DFT results

- titanium arsenide (P6_3/mmc): DFT-PBE a 3.654 angstrom, cell parameter along the c axis 12.10 angstrom, density ρ 5.831 g/cm³, mean nearest-neighbour distance 2.570 angstrom, minimum distance from Ti to its nearest neighbors 2.542 angstrom, longest Ti–X distance (X = first-shell neighbor) 2.651 angstrom [observed: a = 3.64, c = 12.05 Å (B_i)]
- CoNiGeSi (Pmn21): DFT-PBEsol a 3.213 angstrom, unit-cell parameter b 5.257 angstrom, cell parameter along the c axis 5.794 angstrom, density ρ 7.411 g/cm³, mean nearest-neighbour distance 2.282 angstrom
- titanium oxyfluoride (P4/mmm): DFT (LDA) a 3.856 angstrom, cell parameter along the c axis 3.645 angstrom, density ρ 3.121 g/cm³, mean nearest-neighbour distance 1.875 angstrom, minimum distance from O to its nearest neighbors 1.822 angstrom, longest O–X distance (X = first-shell neighbor) 1.822 angstrom [observed: TiOF2 (cubic, Pm-3m): density = 3.09 g/cm³ (X-ray diffraction)]
- Cs4DyV3S9 (R3): DFT-PBE a 13.72 angstrom, cell parameter along the c axis 9.165 angstrom
- alpha-nickel molybdate (C2/m): PBE+U a 9.687 angstrom, unit-cell parameter b 8.851 angstrom, cell parameter along the c axis 7.756 angstrom, cell angle beta (conventional cell) 114.1 deg [observed: a = 9.592, b = 8.755, c = 7.655 Å (powder, X-ray diffraction, on the paper's own axes)]
- hafnium germanate (P-4m2), P = 3 GPa: DFT-r2SCAN a 3.402 angstrom, cell parameter along the c axis 5.337 angstrom, density ρ 8.472 g/cm³, mean nearest-neighbour distance 1.928 angstrom, ⟨d⟩ from the Ge site to its 4 NNs 1.898 angstrom
- ordered Zr0.5Ti0.5O2 (I-4m2), biaxially strained by +1% in the (001) plane: DFT (LDA) a 3.899 angstrom, cell parameter along the c axis 9.940 angstrom, density ρ 4.464 g/cm³, mean nearest-neighbour distance 1.968 angstrom, minimum distance from Ti to its nearest neighbors 1.942 angstrom, longest Ti–X distance (X = first-shell neighbor) 1.979 angstrom [observed: unstrained Zr0.5Ti0.5O2 (orthorhombic, Pbcn): density = 5.15 g/cm³ (theoretical density from unit cell)]
- Mo2Ru3 (R-3m): DFT-PBE a 2.746 angstrom, cell parameter along the c axis 33.66 angstrom, density ρ 11.22 g/cm³, mean nearest-neighbour distance 2.738 angstrom
- ZrTi3NbN5 (I4mm), -1.5% biaxial strain in the (001) plane: DFT-PBE a 3.046 angstrom, cell parameter along the c axis 21.95 angstrom, density ρ 6.486 g/cm³, mean nearest-neighbour distance 2.119 angstrom, minimum distance from Ti to its nearest neighbors 2.053 angstrom, longest Ti–X distance (X = first-shell neighbor) 2.241 angstrom
- Mo3ReS7Te (P3m1): rVV10 a 3.231 angstrom, cell parameter along the c axis 25.52 angstrom, density ρ 5.946 g/cm³, mean nearest-neighbour distance 2.464 angstrom
- Fe5Co4Ni (Cmmm), +2.4% biaxial strain in the (001) plane: DFT-PBEsol a 4.035 angstrom, unit-cell parameter b 20.15 angstrom, cell parameter along the c axis 2.731 angstrom, density ρ 8.581 g/cm³, mean nearest-neighbour distance 2.429 angstrom, minimum distance from Fe to its nearest neighbors 2.426 angstrom
- MnPdAgIn (F-43m): DFT-PBEsol a 6.396 angstrom, density ρ 9.749 g/cm³, mean nearest-neighbour distance 2.770 angstrom